Computed values

With PET-OMAD-S (machine-learned potential), we obtain for Au3BiInSn (space group R3) an elastic constant C44 of 9.42 GPa, a Poisson's ratio (Hill average) of 0.445, a longitudinal speed of sound in a polycrystal of 2.762 km/s, a transverse speed of sound in a polycrystal of 0.866 km/s and an elastic Debye temperature of 104.0 K.

Calculations on Au3Co2Ti3 (space group P-62m) with MACE-MPA-0 (machine-learned potential) yield a bulk modulus of 154 GPa.

Calculations on K2NiF4-type Ca2SiO4 (space group I4/mmm) (at 8 GPa) with DFT (r2SCAN) yield a volume of 10 Å³ per atom. Experiment gives Ca2SiO4 (P21/c) at ambient pressure a volume of 12.32 Å³/atom (diffraction).

With DFT-LDA, we obtain for gallium(III) antimonide (GaSb) (space group Cmcm) (remark: doubtful: it includes the strain energy of another functional's geometry) an energy relative to the wurtzite structure of 122.3 meV/atom.

Calculations on BiCsInNa (space group R3m) with DFT (PBEsol) yield an energy of formation of -0.2 eV per atom.

Calculations on CuGa2Sc4Zn (space group P4/mmm) with vdW-DF (remark: doubtful: it includes the strain energy of another functional's geometry) yield an energy of formation of -0.5 eV per atom.

Calculations on rocksalt tin(II) selenide (at 2 GPa) with DFT (PBEsol) yield a calculated band gap of 0.0 eV. Experiment gives SnSe (orthorhombic GeS type, Pnma) at ambient pressure a band gap of 0.9 eV.

With hybrid DFT (HSE06), we obtain for Y3AgCd2 (space group P-3m1) (remark: doubtful: it includes the strain energy of another functional's geometry) an energy of formation of -0.4 eV per atom.

With rVV10, we obtain for HS2V (space group R3m) (+2% uniaxial strain along [1-100]) a volume of 14 Å³ per atom.

Calculations on Sn4Ge2S3Te3 (space group P3m1) with TPSS (remark: doubtful: it includes the strain energy of another functional's geometry) yield an energy of formation of -0.3 eV per atom.

With DFT (PBEsol), we obtain for BrCs2F3Pd (space group Amm2) (remark: doubtful) a hole mass (harmonic mean over directions) of 3.673 m_e.

With PBEsol+D3, we obtain for BaSrPb4O6 (space group Amm2) (remark: doubtful: it includes the strain energy of another functional's geometry) an energy of formation of -1.7 eV per atom.